DFT results

PtSb, (10-10) film, about 11 Å thick, with Pb for the outermost Sb by DFT (PBE) => calculated E_gap 0.00 eV
Al2NP [R3m], (11-20) surface, 3.5 Å film by DFT-LDA => calculated E_gap 2.74 eV
B1 magnesium monosulfide, (001) surface plane, 15.5 Å thick film by HSE06@PBE => calculated E_gap 3.89 eV
SnS2 [Pa-3], (110) surface, 6.8 Å film by DFT (PBE) (remark: doubtful: the gap is so narrow that the bands may be crossed or inverted) => calculated E_gap 0.07 eV [experiment: bulk SnS2 (CdI2 type, P-3m1): band gap = 2.22 eV (single crystal, 300 K, indirect, allowed transitions, optical absorption)]
MnFe, (101)-oriented film, thickness ≈ 8 Å, indexed as {111} in the underlying cubic cell by DFT (PBEsol) (remark: doubtful) => calculated E_gap 0.00 eV
CsGaS2-mC16 [C2/c], (001) surface, 13.8 Å film by HSE06@PBE => calculated E_gap 3.68 eV
CuSe2 [Pnnm], (010) surface, 18.7 Å film by r2SCAN+rVV10 => calculated E_gap 0.00 eV [experiment: bulk CuSe2 (phase not stated): band gap = 0 eV (a metal, no gap)]
MgZnHf₂O₆ [R3, #146] by r2SCAN meta-GGA => calculated E_gap 4.74 eV
platinum disulphide [P3̄m1, #164], free-standing 2D crystal, thickness of 3 layers by LAK => calculated E_gap 0.92 eV [experiment: PtS2 (1T layered, P-3m1): band gap = 1.03 eV (few layers, film, 3.8 nm, 77 K, STS)]
monoclinic disilver carbonate by DFT (PBE) => calculated E_gap 0.53 eV [experiment: band gap = 2.5 eV (monoclinic)]
BaSrZr₂O₆ [I4̄2m, #121], (100) surface plane, 11.8 Å thick film by DFT (PBE) => calculated E_gap 3.54 eV
c-boron nitride, (110) surface plane, 3.8 Å thick film by HSE06@PBE => calculated E_gap 1.93 eV [experiment: bulk BN (zincblende, F-43m): band gap = 6.4 eV (300 K, indirect)]
alpha-calcium difluoride, (111) surface plane, 9.2 Å thick film by HSE06@PBE => calculated E_gap 8.85 eV [experiment: bulk CaF2 (Fm-3m): band gap = 11.92 eV]
Mg2ZnHgSeTe3 [Aem2] by HSE06+D3(BJ) => calculated E_gap 1.63 eV
GeSi₃ [C2/m, #12] by HSE06 hybrid DFT => calculated E_gap 1.12 eV
N-phase sodium metaniobate, (112̄0) surface plane, 5.4 Å thick film by PBE0@PBE => calculated E_gap 5.96 eV [experiment: bulk NaNbO3 (Pbcm): band gap = 3.4 eV (approximate typical value)]
MgCd₂HgSe₄ [Cm, #8], (010) surface plane, 10.7 Å thick film by WC => calculated E_gap 1.26 eV
BaSrF₄ [R3̄m, #166], (112̄0) surface plane, 4.3 Å thick film by HSE06@PBE => calculated E_gap 7.71 eV
β-tritin tetranitride by r2SCAN meta-GGA => calculated E_gap 0.54 eV [experiment: Sn3N4 (γ, spinel, Fd-3m): band gap = 1.55 eV]
Y₂In₂AlN₅ [C2/m, #12] by HSEsol => calculated E_gap 2.47 eV
CdSnS₃ [R3̄, #148], (112̄0) surface plane, 9.9 Å thick film by DFT (PBEsol) => calculated E_gap 1.19 eV
In2NP [P3m1], (11-20) surface, 5.8 Å film by HSE03 => calculated E_gap 1.09 eV
PbO, sheet by SCAN => calculated E_gap 2.82 eV
BeHg2Zn2Te5 [R3m], (11-20) surface, 6.6 Å film by DFT (PBE) => calculated E_gap 1.24 eV
TaW₂ [Fmmm, #69], (001) surface plane, 13.5 Å thick film by rev-vdW-DF2 => calculated E_gap 0.00 eV
cubic lead difluoride by HSE06@PBE => calculated E_gap 5.69 eV [experiment: band gap = 5.0 eV (CaF2 type, approximate)]
rock-salt magnesium selenide [Fm3̄m, #225], (110) surface plane, 7.8 Å thick film by DFT (PBE) => calculated E_gap 1.30 eV [experiment: bulk MgSe (zinc blende, F-43m): band gap = 4.05 eV (300 K)]
RbSrCO₃F, (112̄0)-oriented film, thickness ≈ 8 Å, S substituted for the outermost O by HSE06@PBE => calculated E_gap 4.23 eV
alpha-V2O5 [Pmmn], (010) surface, 5.8 Å film by DFT (PBE) => calculated E_gap 1.62 eV [experiment: bulk V2O5 (orthorhombic, Pmmn): optical gap = 2.2 eV (single crystal, optical absorption edge)]
hafnium(IV) silicate [F4̄3m, #216] by HSE06@PBE => calculated E_gap 6.36 eV [experiment: HfSiO4 (amorphous): band gap = 6.0 eV]
Hg5S4Se [I-4m2], (100) surface, 4.2 Å film by WC => calculated E_gap 1.53 eV
GaAlN₂ [Pmc2₁, #26], (010) surface plane, 16.5 Å thick film by HSE06@PBE => calculated E_gap 3.44 eV